First-principles data

When β-Ge3N4 (P63/m, No. 176) (biaxially strained by +1% in the (0001) plane) is calculated with PBE, the computed lowest direct bandgap is 1.592 eV.

We ran HSE06@PBE on LaSi2TaO8 (I-4, No. 82) and found that its computed lowest direct bandgap is 5.101 eV.

When the lead hafnium tin oxide Pb2HfSnO6 (I4mm, No. 107) (at 4 GPa) is calculated with AM05, the computed lowest direct bandgap is 2.634 eV.

When ordered Ga0.5In0.5N (P3m1, No. 156) is calculated with LDA, the computed lowest direct bandgap is 0.337 eV. Experimentally, Ga0.5In0.5N (alloy, wurtzite, P63mc) has a band gap of 1.75 eV (film, 295 K, optical absorption).

When orthorhombic SiSe2 (Ibam) is calculated with LDA, the computed lowest direct bandgap is 1.784 eV.

When a sheet of BiSbTe3 is calculated with LDA, the computed lowest direct bandgap is 0.982 eV.

We ran GW (G0W0 from LDA) on davemaoite (CaSiO3) (Pm-3m, No. 221) and found that its computed lowest direct bandgap is 6.811 eV.

We ran B3PW91 on the lanthanum gallium telluride LaGaTe3 (P3m1, No. 156) and found that its computed lowest direct bandgap is 0.996 eV.

When ZrGe3Si2N8 (C2) (+3% biaxial strain in the (001) plane, other dimensions held) is calculated with PBEsol, the computed lowest direct bandgap is 1.543 eV.

We ran HSE06@PBE on zinc-blende CdS (F-43m) and found that its computed lowest direct bandgap is 2.023 eV. Experimentally, it has a band gap of 2.42 eV (sphalerite, 298 K).

We ran GW (G0W0 from PBEsol) on the copper scandium aluminum oxide Cu2ScAlO4 (P-3m1, No. 164) and found that its computed lowest direct bandgap is 3.535 eV.

When HfTeO4 (Cmmm, No. 65) is calculated with HSE06@PBE, the computed lowest direct bandgap is 2.804 eV.

We ran MS2 on CuK3Cs2O2Te (P-4m2, No. 115) and found that its computed lowest direct bandgap is 1.325 eV.

We ran HSE06@PBE on the aluminum sulfide Al2S3 (Cc, No. 9) and found that its computed lowest direct bandgap is 4.050 eV. In the lab, Al2S3 (P61) shows a band gap of 4.1 eV.

When ScNbO4 (P21) (on the lattice of AlNbO4) is calculated with HSE06, the computed lowest direct bandgap is 4.607 eV. When unstrained ScNbO4 (monoclinic wolframite-type, P2/c) is measured, the band gap is 4.8 eV (powder, UV-vis diffuse reflectance).

We ran HSE06@PBE on a nanosheet of WSSe and found that its computed lowest direct bandgap is 2.174 eV.